Calculated properties

Q: What does GFN1-xTB (tight binding) give for MnP-type NiSi (remark: doubtful: it relaxed to a cell whose proportions differ from the given one's by over 8%; without LO-TO splitting)?
A: The highest zone-center phonon frequency is 290 cm-1.
Experimentally, NiSi (Pnma) has a highest zone-centre phonon of 398 cm⁻¹ (film, Raman scattering at room temperature).

Task: estimate the r2SCAN meta-GGA result for Ag2Ga2SeSTe2 (space group C2, no. 5) (+1% biaxial strain in (001), no Poisson relaxation).
Answer: energy relative to the unstrained cell 1.854 meV/atom and mean in-plane stress, positive in tension 1.095 GPa